{"formula": "β-cristobalite silica", "sg": "No. 227", "case": "uniaxial strain ε = +1.2% along [001]", "xc": "PBE+D3(BJ)", "average volume per atom [Å^3/atom]": 17.3, "measured": "unstrained SiO2 (Fd-3m): volume = 15.04 Å³/atom (diffraction)"}
{"formula": "ZrTa3Si4", "sg": "No. 36", "xc": "DFT (PBEsol)", "average volume per atom [Å^3/atom]": 15.6}
{"formula": "TaMnSi", "sg": "No. 189", "xc": "PET-OMat-S (machine-learned potential)", "compression modulus [GPa]": 185}
{"formula": "Sr2TiZnO6", "sg": "P4/mmm", "xc": "MACE-MPA-0 (machine-learned potential)", "remark": "without LO-TO splitting", "highest phonon wavenumber at q = 0 (without LO–TO splitting) [cm^-1]": 601}
{"formula": "TaW2", "sg": "No. 164", "xc": "DFT (PBEsol)", "mean density of states in a window of roughly ±0.2 eV centred on EF [states/eV per atom]": 0.431, "average Fermi velocity [10⁵ m/s]": 7.783, "ħω_p (directional average) [eV]": 7.383, "in-plane Drude plasma frequency [eV]": 7.363, "intraband plasma energy for polarisation parallel to the c axis [eV]": 7.423, "direction-averaged ρλ [10⁻¹⁶ Ω m²]": 8.570}
{"formula": "LaScN2", "sg": "No. 123", "xc": "DFT (PBE)", "calculated band gap [eV]": 0.00}
{"formula": "Fe6CoPd5", "sg": "No. 123", "xc": "DFT (PBEsol)", "spin polarization near the Fermi level [%]": -60.70, "maximum atom-resolved spin moment [μ_B]": 2.923}
{"formula": "TbN", "sg": "Fm-3m", "case": "-0.8% uniaxial strain along [111]", "xc": "DFT (PBE)", "average Fermi velocity [10⁵ m/s]": 0.874, "maximum atom-resolved spin moment [μ_B]": 5.880, "strain energy Es [meV atom⁻¹]": 0.877, "uniaxial normal stress (compression negative) [GPa]": -2.085, "measured": "unstrained TbN (rock salt, Fm-3m): ordered moment = 7 μB (for Tb)"}
{"formula": "FePdNi", "sg": "No. 44", "case": "uniaxial strain ε = -2% along [010]", "xc": "DFT-LDA", "calculated band gap [eV]": 0.00}
{"formula": "Cd5Se2Te3", "sg": "No. 160", "xc": "PET-MAD-S 1.6 (machine-learned potential)", "average volume per atom [Å^3/atom]": 32.6}
{"formula": "zinc-blende ZnSe", "sg": "F-43m", "case": "+1% biaxial strain in the (111) plane", "xc": "PET-OMat-S (machine-learned potential)", "strain energy Es [meV atom⁻¹]": 1.750, "avg. in-plane stress (+ = tension) [GPa]": 1.163}
{"formula": "SnGePb6", "sg": "No. 111", "xc": "r2SCAN meta-GGA", "a [Å]": 6.726, "cell parameter along the c axis [Å]": 6.815, "D_calc [g/cc]": 7.726, "mean nearest-neighbour distance [Å]": 2.862, "minimum first-shell coordination distance d_min of Pb [Å]": 2.797, "longest center-to-vertex distance in the Pb coordination polyhedron [Å]": 2.988}
{"formula": "Co3Ag3Sn2", "sg": "No. 99", "case": "10 GPa", "xc": "DFT (PBEsol)", "magnetic moment [μB per atom]": 0.09}
{"formula": "Mg2CdZnO4", "sg": "Pm", "xc": "SevenNet-l3i5 (machine-learned potential)", "compression modulus [GPa]": 109}
{"formula": "AlB3As4", "sg": "No. 38", "xc": "DFT-LDA", "calculated direct band gap [eV]": 0.472}
{"formula": "Y2GaAl3N6", "sg": "No. 8", "xc": "TPSS", "calculated band gap [eV]": 1.97}
{"formula": "alpha-MoSi2", "sg": "I4/mmm", "case": "+2.4% uniaxial strain along [001]", "xc": "DFT (PBE)", "calculated band gap [eV]": 0.00}
{"formula": "W3Mo2", "sg": "No. 12", "case": "under biaxial strain of -1% in the (010) plane", "xc": "DFT (PBE)", "mean density of states in a window of roughly ±0.2 eV centred on EF [states/eV per atom]": 0.532, "strain energy Es [meV atom⁻¹]": 5.109, "avg. in-plane stress (+ = tension) [GPa]": -5.000}
{"formula": "SiGe", "sg": "No. 166", "case": "under biaxial strain of +1.5% in the (0001) plane", "xc": "HSE06 hybrid DFT", "calculated band gap [eV]": 0.93, "measured": "Si0.5Ge0.5 (alloy, amorphous): optical gap = 1.43 eV (film, hydrogenated a-Si,Ge:H, about 50 at.% Ge, magnetron sputtered, Tauc plot)"}
{"formula": "Mg2GeSiO6", "sg": "R3", "case": "+2% biaxial strain in the (0001) plane, other dimensions held", "xc": "HSE06@PBE", "calculated band gap [eV]": 5.97}
{"formula": "HfSnO4", "sg": "No. 13", "case": "under biaxial strain of -3.6% in the (010) plane", "xc": "DFT (PBE)", "electron effective mass [m_0]": 0.46}
{"formula": "PtPdCo2Si4", "sg": "No. 6", "xc": "DFT (PBE)", "average volume per atom [Å^3/atom]": 13.5}
{"formula": "Ga2TeSe", "sg": "No. 164", "xc": "HSE06@PBE", "calculated direct band gap [eV]": 0.897, "measured": "GaTe0.5Se0.5 (alloy, monoclinic, C2/m): band gap = 1.8 eV (nanostructure, photoluminescence)"}
{"formula": "TaNbN2", "sg": "P4/mmm", "xc": "DFT-LDA", "ΔEf [eV atom⁻¹]": -1.36}